Computed values

Sc5Ag4In in P4/mmm by PBEsol -> volume 20 Å³/atom
SrCaCr2O8 in #119 by HSE06 -> volume 15 Å³/atom
Zr6RuIn2 in #189 by OFR2 -> volume 21 Å³/atom
Hf2Co3Ni4 in #12 by PET-OMat-S (machine-learned potential) -> volume 13 Å³/atom
MgScAlTe4 in #82 by rVV10 -> volume 35 Å³/atom
Ti4NbW3Cu4 in #2 by PBEsol -> volume 14 Å³/atom
C20H18 in C2 by r2SCAN+D3(BJ) -> volume 9 Å³/atom; vs expt.: volume = 9.16 Å³/atom (130 K, diffraction)
K2AgCoCl6 in #164 by PET-OMat-S (machine-learned potential) -> volume 28 Å³/atom